Calculated properties

- BaScAlB2O7 (R3): DFT (PBEsol) formation enthalpy -2.9 eV per atom
- GeO4Si (Cmmm), (010)-oriented surface, 9.2 Å thick film: HSE06@PBE calculated energy band gap 3.9 eV
- In6P3AsSb2 (P3m1), neutral Sb-on-P antisite (site 2 of 3), 36-atom cell, from the pure elements: DFT (PBE) (remark: doubtful) energy of formation 0.2 eV
- L12 Al3Hf: PET-OMAD-S (machine-learned potential) formation enthalpy -0.4 eV per atom; vs observed: Al3Hf (I4/mmm): formation enthalpy -148 kJ/mol (powder, 300 K, high-temperature direct drop calorimetry)